rev-vdW-DF2 gives MgCuO2 in P4mm a volume of 13 Å³/atom.
EAM (force field) predicts that Mo2Pt3Pd in Pmm2 has a volume of 15 Å³/atom.
PBE+U predicts that Na2Ni2Zn4O7 in P42/mnm has a volume of 13 Å³/atom.
MACE-MPA-0 (machine-learned potential) gives PbSc2ZrO6 in R32 a volume of 13 Å³/atom.
When AlAs (F-43m) is measured, the volume is 22.67 Å³/atom (diffraction). GFN1-xTB (tight binding) gives rocksalt aluminum arsenide in Fm-3m a volume of 17 Å³/atom.
When unstrained PdGe (Pnma) is measured, the volume is 15.75 Å³/atom (diffraction). PET-OMAD-S (machine-learned potential) predicts that MnP-type palladium monogermanide (-1.5% axial strain in the [001] direction) has a volume of 16 Å³/atom.
r2SCAN gives NbWHf2O8 in Cm a volume of 13 Å³/atom.
PBEsol gives NaNb4O5F in P4/mmm a volume of 13 Å³/atom.